Simulation summary

Compound  Symmetry  System  Theory  Result  lab value
monoclinic In₃Ga₃P₅As  Cm  -  PBE  lattice constant a 13.53 Å; lattice constant b 4.068 Å; lattice constant c 11.57 Å; β of the conventional cell 115.3 °  -
ZnTe (zinc telluride)  -  -  r2SCAN  lattice constant a 6.112 Å; density 5.615 g/cm³; mean distance to the nearest neighbour 2.646 Å; shortest distance between two atoms 2.646 Å  a = 6.1 Å (bulk), density = 5.7 g/cm³ (300 K)
rhombohedral InAlO₃ (indium aluminum oxide)  R3c  Sn on the Al site (Sn(Al)), 1 in every 8 substituted  PBEsol  lattice constant a 5.214 Å; lattice constant c 13.50 Å; mean distance from the doped site to its 6 nearest neighbours 2.068 Å; change in volume per atom 3.716 %  -
tetragonal intermetallic TiMoCoAl₅  P4/mmm  -  PBE  lattice constant a 3.744 Å; lattice constant c 8.393 Å  -
monoclinic GeO₂  C2  Sb on the Ge site (Sb(Ge)) (site 2 of 3), 1 in every 8 substituted  PBE  lattice constant a 8.055 Å; lattice constant b 12.50 Å; lattice constant c 5.489 Å; mean distance from the doped site to its 4 nearest neighbours 1.997 Å; change in volume per atom 3.034 %  -
Pt3TeSe5  P3m1  Ga substituting for Pt (site 2 of 3), 1 in 12  r2SCAN+D3(BJ)  lattice constant a 3.790 Å; lattice constant c 15.44 Å; mean distance from the doped site to its 6 nearest neighbours 2.597 Å; change in volume per atom -0.382 %  -
tetragonal HfSnSi₂O₈  I4̄m2  In on the Si site (In(Si)) (site 1 of 2), 1 in every 6 substituted  PBEsol  lattice constant a 6.556 Å; lattice constant c 6.238 Å; mean distance from the doped site to its 4 nearest neighbours 1.958 Å; change in volume per atom 3.904 %  -
monoclinic InGa₄As₅ (indium gallium arsenide)  Cm  Sn on the Ga site (Sn(Ga)) (site 3 of 4), 1 in every 12 substituted  PBE  lattice constant a 7.250 Å; lattice constant b 4.181 Å; lattice constant c 17.04 Å; mean distance from the doped site to its 4 nearest neighbours 2.692 Å; change in volume per atom 2.388 %  -
tetragonal AgBiMo₂O₈ (silver bismuth molybdenum oxide)  I4̄  -  PBEsol  lattice constant a 5.262 Å; lattice constant c 11.39 Å  -
cubic Ga₃YN₄ (gallium yttrium nitride)  P4̄3m  Cd on the Y site (Cd(Y)), 1 in every 4 substituted  PBEsol  lattice constant a 4.673 Å; mean distance from the doped site to its 4 nearest neighbours 2.168 Å; change in volume per atom -0.914 %  -
monoclinic GaNbO₄ (gallium niobium oxide)  C2/m  -  PBEsol  lattice constant a 12.54 Å; lattice constant b 3.789 Å; lattice constant c 6.613 Å; density 5.038 g/cm³; mean distance to the nearest neighbour 1.884 Å; β of the conventional cell 108.0 °  a = 12.66, b = 3.792, c = 6.615 Å (diffraction, on the paper's own axes)
rhombohedral Hf₄CN₃  R3̄m  B on the N site (B(N)) (site 1 of 2), x_B = 16.7%  PBEsol  lattice constant a 3.223 Å; lattice constant c 31.57 Å; mean distance from the doped site to its 6 nearest neighbours 2.328 Å; change in volume per atom 2.420 %  -
rhombohedral CoNi₃Si₄ (cobalt nickel silicide)  R3  Pt on the Co site (Pt(Co)), 1 in every 4 substituted  PBEsol  lattice constant a 6.337 Å; lattice constant c 7.723 Å; mean distance from the doped site to its 7 nearest neighbours 2.497 Å; change in volume per atom 2.363 %  -
rock-salt ZrN  Fm-3m  C substituting for N, 1 in 16  PBEsol  lattice constant a 4.559 Å; mean distance from the doped site to its 6 nearest neighbours 2.269 Å; change in volume per atom 0.491 %  -
tetragonal Zn₄SnSiO₈  I4̄  -  PBEsol  lattice constant a 7.150 Å; lattice constant c 6.742 Å  -
AlB2-type YB2  P6/mmm  S substituting for B, 1 in 16  r2SCAN  lattice constant a 3.305 Å; lattice constant c 3.912 Å; mean distance from the doped site to its 3 nearest neighbours 2.143 Å; change in volume per atom 1.569 %  -
gamma-LiAlO₂  -  -  PBEsol  lattice constant a 5.171 Å; lattice constant c 6.258 Å  a = 5.171, c = 6.284 Å (γ)
defect chalcopyrite Hg2SnSe4  I-4  Li substituting for Hg (site 2 of 2), 10% Li  PBE  lattice constant a 5.911 Å; lattice constant c 11.86 Å; mean distance from the doped site to its 4 nearest neighbours 2.619 Å; change in volume per atom -1.560 %  -
Cs2CrS2  Ibam  Br substituting for S, 25% Br  PBEsol  lattice constant a 7.292 Å; lattice constant b 13.79 Å; lattice constant c 6.736 Å; mean distance from the doped site to its 2 nearest neighbours 3.131 Å; change in volume per atom 8.321 %  -
tetragonal CsAgO (cesium silver oxide)  I4/mmm  Cl on the O site (Cl(O)), 1 in every 12 substituted  PBEsol  lattice constant a 10.25 Å; lattice constant c 6.192 Å; mean distance from the doped site to its 2 nearest neighbours 2.361 Å; change in volume per atom 3.176 %  -
NaCuSe  Cmme  Cd substituting for Cu, under +0.8% of biaxial strain in the (110) plane, 1 in 8  PBE  lattice constant a 5.935 Å; lattice constant b 5.853 Å; lattice constant c 6.953 Å; mean distance from the doped site to its 12 nearest neighbours 2.987 Å; change in volume per atom 3.141 %  -
cubic SrZrO3  Pm-3m  -  PBE  lattice constant a 4.173 Å  a = 4.154 Å (cubic perovskite)
delta-WN  P6̄m2  -  PBE  lattice constant a 2.866 Å; lattice constant c 2.905 Å; density 15.89 g/cm³; mean distance to the nearest neighbour 2.202 Å; shortest distance between two atoms 2.202 Å  a = 2.893, c = 2.826 Å (delta, hexagonal), density = 15940 kg/m³ (hexagonal)
carrollite (CuCo₂S₄)  -  -  PBE  lattice constant a 9.479 Å; density 4.830 g/cm³; mean distance to the nearest neighbour 2.255 Å; mean distance from Cu to its 4 nearest neighbours 2.266 Å  a = 9.472 Å (carrollite), density = 4.85 g/cm³ (carrollite, mineral, given as specific gravity)
wurtzite InAs  P6₃mc  S on the As site (S(As)), biaxial ε_∥ = -2% on (0001), doping level 1/18  PBEsol  lattice constant a 4.213 Å; lattice constant c 7.130 Å; mean distance from the doped site to its 4 nearest neighbours 2.623 Å; change in volume per atom -0.329 %  -
trigonal K₂PdC₂ (potassium palladium carbide)  P3̄m1  -  PBE  lattice constant a 5.196 Å; lattice constant c 5.277 Å  a = 5.076 Å (4 K, neutron powder diffraction)
rhombohedral B₆As  R3̄m  Se on the As site (Se(As)), 1 in every 4 substituted  PBEsol  lattice constant a 6.122 Å; lattice constant c 11.96 Å; mean distance from the doped site to its 3 nearest neighbours 1.997 Å; change in volume per atom 0.548 %  -
face-centered cubic Ac  -  substitutional Cs atom (Cs(Ac)), x_Cs = 3.7%  r2SCAN  lattice constant a 5.725 Å; mean distance from the doped site to its 12 nearest neighbours 4.149 Å; change in volume per atom 1.660 %  -
Hf3ZrS5Se3  Pm  -  r2SCAN+D3(BJ)  lattice constant a 8.707 Å; lattice constant b 3.678 Å; lattice constant c 8.809 Å  -
monoclinic HfZr₂VSe₈ (hafnium zirconium vanadium selenide)  C2/m  -  PBE+D3(BJ)  lattice constant a 11.95 Å; lattice constant b 7.279 Å; lattice constant c 6.284 Å; density 6.342 g/cm³; mean distance to the nearest neighbour 2.594 Å; β of the conventional cell 90.04 °  -
RuTe2  Pa-3  -  PBEsol  lattice constant a 6.376 Å; density 9.128 g/cm³; mean distance to the nearest neighbour 2.638 Å; mean distance from Te to its 4 nearest neighbours 2.686 Å  a = 6.36 Å (C2 (pyrite type)), density = 9.066 g/cm³ (pyrite)
orthorhombic Ta₅TiC₆ (tantalum titanium carbide)  Cmmm  -  PBEsol  lattice constant a 4.426 Å; lattice constant b 13.25 Å; lattice constant c 4.428 Å  -